Computed values

Q: What does HSE06 give for rhombohedral Mn3TeO6 (No. 148)?
A: The calculated minimum direct band gap is 2.69 eV, the theoretical density is 5.33 g/cm³ and the energy relative to the most stable decomposition products is 17 meV/atom.
Experiment gives Mn3TeO6 (R-3) a density of 5.31 g/cm³ (Mg3TeO6 type, X-ray density).

Q: What does r²SCAN give for orthorhombic Al4Np (No. 74)?
A: The largest site-resolved magnetic moment is 3.63 Bohr magnetons, the magnetic polarization J is 0.00 T, the absolute spin polarisation at the Fermi level is 0.00 % and the energy of the lowest non-ferromagnetic order relative to the ferromagnetic state is -52 meV per magnetic atom.

Q: What does an estimate of the branch point (r²SCAN+U+rVV10) give for monoclinic WNiO4 (No. 13) (remark: by a rule for s and p bands)?
A: The branch-point energy EBP above the valence-band edge is 1.46 eV.

Q: What does a search for surface states (r²SCAN+rVV10) give for rhombohedral Ga4CdAs4S (No. 160) (remark: may differ on a face or cut of like energy)?
A: The calculated extent of unoccupied surface states into the band gap is 0.00 eV, the calculated energy by which filled surface states extend into the bandgap is 0.05 eV and the calculated energy range of the band gap covered by surface states is 0.05 eV.

Task: estimate the r²SCAN+rVV10 result for hexagonal ZnKSb (No. 194).
Answer: average volume per atom 30 A^3/atom
As measured, it has a volume of 31.24 Å³/atom (diffraction).

Q: What does r²SCAN+rVV10 give for rhombohedral GaZnPS (No. 160) (remark: without LO-TO splitting)?
A: The highest phonon wavenumber at q = 0 (without LO–TO splitting) is 379 cm-1.

Task: estimate the HSE06 with spin-orbit coupling where it matters, at 300 K result for monoclinic Ga4CaO7 (No. 15).
Answer: m*_DOS,e (HSE06) 0.38 mₑ

Task: estimate the r²SCAN result for the cubic Co21Mn2B6(1 0 0) surface (No. 225).
Answer: E_surf 2.5 J/m2

Q: What does r²SCAN give for KSrBiHfO6 (F-43m)?
A: The theoretical density is 7.17 g/cm³, the energy relative to the most stable decomposition products is 22 meV/atom and the cohesion energy is 5.28 eV/atom.

Task: estimate the r²SCAN+rVV10 result for the tetragonal AlGaCdTe4(1 1 0) surface (No. 82) (remark: may be polar).
Answer: E_surf 0.6 J/m2

Task: estimate the DD-r²SCANH with spin-orbit coupling result for orthorhombic Bi2TeO6 (No. 64).
Answer: DD-r2SCANH minimum direct gap minus fundamental gap 0.02 eV

Q: What does r²SCAN give for Cu3PO4 (P-3m1)?
A: The average volume per atom is 11 A^3/atom.

Task: estimate the r²SCAN result for the tetragonal Mg2LaSi2(1 1 0) surface (No. 123).
Answer: E_surf 1.1 J/m2

Q: What does r²SCAN+rVV10 give for tetragonal ordered CdTe0.75S0.25 (No. 115)?
A: The net magnetic moment μ is 0.0 μB/atom.

Q: What does r²SCAN give for monoclinic Ir4Ac8Ba (No. 12)?
A: The net magnetic moment μ is 0.0 μB/atom.

Q: What does the study of doping limits (r²SCAN+rVV10, against HSE06's band edges) give for orthorhombic ordered TlSe0.5S0.5 (No. 69)?
A: The lowest Fermi level attainable by p-type doping, referenced to the VBM is -0.52 eV.

Q: What does a search for surface states (r²SCAN) give for tetragonal WMgSr2O6 (remark: may differ on a face or cut of like energy)?
A: The calculated extent of unoccupied surface states into the band gap is 0.00 eV, the calculated energy by which filled surface states extend into the bandgap is 0.52 eV and the calculated energy range of the band gap covered by surface states is 0.52 eV.

Task: estimate the HSE06 result for rock-salt PbTe (Fm-3m).
Answer: formation energy from the elements -0.5 eV/atom
Experimentally, PbTe (Fm-3m) has a formation enthalpy of -70.6 kJ/mol (at 298 K).

Q: What does r²SCAN give for the (111) surface of Ca4MgCu (F-43m) (another cut)?
A: The E_surf is 0.6 J/m2.

Q: What does HSE06+D3 give for monoclinic HgAg2SiTeS3 (No. 8)?
A: The calculated minimum direct band gap is 1.44 eV, the calculated band gap with SOC is 1.20 eV, the theoretical density is 5.98 g/cm³ and the energy relative to the most stable decomposition products is 71 meV/atom.

Task: estimate the the study of doping limits (r²SCAN, against HSE06's band edges) result for tetragonal ordered Hg0.25Cd0.75Te (No. 121).
Answer: n-type pinning energy below the CBM -0.25 eV and lowest Fermi level attainable by p-type doping, referenced to the VBM -0.19 eV

Q: What does r²SCANh give for ScO2 (C2/m)?
A: The net magnetic moment μ is 0.0 μB/atom.

Task: estimate the HSE06 result for monoclinic Y2Si2O7 (No. 14).
Answer: calculated minimum direct band gap 7.05 eV

Q: What does r²SCAN give for trigonal Y3C2 (No. 164)?
A: The incompressibility is 57 GPa.

Q: What does PBEsol give for the (110) surface of Sr23BeHf4O32 (Cm)?
A: The E_surf is 0.6 J/m2.

Q: What does r²SCAN+rVV10 give for inverse spinel SnZn2O4 (No. 74)?
A: The formation energy from the elements is -1.8 eV/atom.

Q: What does r²SCAN give for the (211) surface of CoAl2 (Fd-3m) (no spin)?
A: The E_surf is 2.0 J/m2.

Q: What does r²SCAN give for orthorhombic PbSr2O4 (No. 55)?
A: The theoretical density is 6.75 g/cm³, the energy relative to the most stable decomposition products is -41 meV/atom and the cohesion energy is 4.81 eV/atom.

Q: What does HSE06 give for Gd3Bi2O8 (Cm)?
A: The calculated band gap is 0.7 eV.

Q: What does r²SCAN give for the triclinic In2Tm13(2 2 1) surface (No. 2)?
A: The work function Φ is 3.6 eV.

Q: What does r²SCAN give for interstitial Cl in Ti2NbGe2 (P4/mbm)?
A: The binding energy (BE) of one additional Cl atom is -0.75 eV, the ΔV_rel(Cl_i) is 17.8 Å^3 and the change in total magnetization of the cell upon insertion of one Cl atom is 0.00 Bohr magnetons.

Task: estimate the r²SCAN result for the trigonal Bi2Mn2Ca(10-11) surface (No. 164).
Answer: r²SCAN adsorption energy of H 0.58 eV, CH3 adsorption energy (r2SCAN) 1.00 eV and atomic hydrogen adsorption energy minus CH3 adsorption energy from the r²SCAN meta-GGA -0.42 eV